Calculated properties

crystal & symmetry & case & method & volume [A^3/atom] & experiment \\
\hline
half-Heusler hafnium nickel tin & F-43m, cubic & - & r²SCAN & 18.7 & volume = 18.76 Å³/atom (diffraction) \\
Ba1 P2 Zn2 & P63/mmc, hexagonal & - & r²SCAN & 25.6 & Ba1 P2 Zn2 (I4/mmm): volume = 21.37 Å³/atom (diffraction) \\
Ce1 In1 & Pm-3m, cubic & - & r²SCAN & 29.3 & - \\
Al4 Ir3 Si3 & Im-3m, cubic & - & PBE & 16.1 & - \\
weissbergite (thallium antimony sulfide) & P-1, triclinic & - & r²SCAN & 27.9 & volume = 26.66 Å³/atom (diffraction) \\
Fe1 N2 Th1 & P4/mmm, tetragonal & spin-unpolarized & r²SCAN & 12.4 & - \\
Ac2 Co1 Ni1 O6 & Fm-3m, cubic & - & r²SCAN & 11.8 & - \\
K2 Mn1 O4 Ru1 & P2/m, monoclinic & - & r2SCAN+U & 13.1 & - \\
Mn1 Ni1 P1 & F-43m, cubic & - & PBE & 13.6 & - \\
O4 Rh1 Sb1 & Cmmm, orthorhombic & - & r²SCAN & 11.1 & - \\
B4 Ir3 Sc1 & P63/m, hexagonal & - & PBE & 10.9 & volume = 10.69 Å³/atom (diffraction) \\
Ga1 Ho1 Mg1 & P-62m, hexagonal & - & r²SCAN & 22.0 & - \\
Au1 I1 O2 Sr2 & R-3m, rhombohedral & - & r2SCAN+rVV10 & 24.4 & - \\
SrCu2O2 & I41/amd & - & PBE & 15.1 & - \\
As1 Rb2 S3 & C2/m, monoclinic & - & r2SCAN+rVV10 & 33.4 & - \\
Na1 P1 Pd3 Si1 & Imm2, orthorhombic & - & r²SCAN & 16.2 & - \\
In2 Mg1 Sb4 Sn1 & I-42m, tetragonal & - & r²SCAN & 35.0 & - \\
CsFeO2 & Cmce & - & r2SCAN+U & 19.8 & - \\
I6 K2 Os1 & I4/mmm, tetragonal & - & r2SCAN+rVV10 & 37.5 & - \\
Ce1 La1 Ru4 & F-43m, cubic & - & r²SCAN & 18.2 & - \\
hexagonal germanium dioxide & - & - & r2SCAN+rVV10 & 13.2 & volume = 13.53 Å³/atom (diffraction) \\
Au2 Ba1 Ca1 Ge2 & P-3m1, trigonal & spin-unpolarized & r²SCAN & 24.2 & - \\
Fe3 O10 S2 & P-1, triclinic & - & r²SCAN & 11.4 & - \\
Mg3CdS4 & Pm & - & HSEsol & 22.9 & - \\